DFT results

[PBE+U] europium scandium nickel germanide Eu2Sc2Ni7Ge2 in Pbam: magnetic moment per atom = 1.09 Bohr magnetons per atom
[PBE] intermetallic Mn3Fe3Sn2 in P-6m2, biaxially strained by +1% in the (0001) plane: magnetic moment per atom = 1.39 Bohr magnetons per atom
[r2SCAN] cubic perovskite CaRuO3 (remark: doubtful): magnetic moment per atom = 0.41 Bohr magnetons per atom
[PBE] intermetallic ScNi5 in P6/mmm, biaxially strained by -1.2% in the (10-10) plane: magnetic moment per atom = 0.24 Bohr magnetons per atom
[LDA] CdI2-type FeBr2, +1% uniaxial strain parallel to [11-20]: magnetic moment per atom = 1.33 Bohr magnetons per atom [experimental value: unstrained FeBr2 (P-3m1): saturation moment per atom 1.416 μB (in a saturating field, 4.2 K, magnetization above the metamagnetic transition at 3.15 T)]
[r2SCAN] iron cobalt indium germanide Fe2Co4InGe in R-3m: magnetic moment per atom = 1.38 Bohr magnetons per atom
[PBE] intermetallic Lu6Co2Al in Immm: magnetic moment per atom = 0.00 Bohr magnetons per atom
[PBE] ruthenium molybdenum phosphide RuMoP in P-62m, using the ZrMoP cell parameters: magnetic moment per atom = 0.15 Bohr magnetons per atom
[r2SCAN] CoTeO2F2 in C2/c: magnetic moment per atom = 0.00 Bohr magnetons per atom
[revTPSS] intermetallic Mn4HgPb in P-6m2, (10-10)-plane biaxial strain: +2.4%, cell clamped out of plane: magnetic moment per atom = 0.04 Bohr magnetons per atom
[PBE] intermetallic MnNiAl2 in P4/mmm: magnetic moment per atom = 0.54 Bohr magnetons per atom [experimental value: Ni0.5Mn0.5Al (alloy, Pm-3m): saturation moment per atom 0.385 μB (4 K, vibrating sample magnetometry)]
[PBE] intermetallic RuMo in Pm-3m (remark: doubtful): magnetic moment per atom = 0.41 Bohr magnetons per atom
[PBE] europium gallium oxide Eu3GaO in Pm-3m: magnetic moment per atom = 4.23 Bohr magnetons per atom
[optB88-vdW] intermetallic Co2Cu3 in R-3m, biaxially strained by +1% in the (0001) plane: magnetic moment per atom = 0.61 Bohr magnetons per atom
[PBEsol] VOSe in Pmn21: magnetic moment per atom = 0.40 Bohr magnetons per atom
[PBEsol] iron molybdenum silicide FeMoSi2 in P21: magnetic moment per atom = 0.07 Bohr magnetons per atom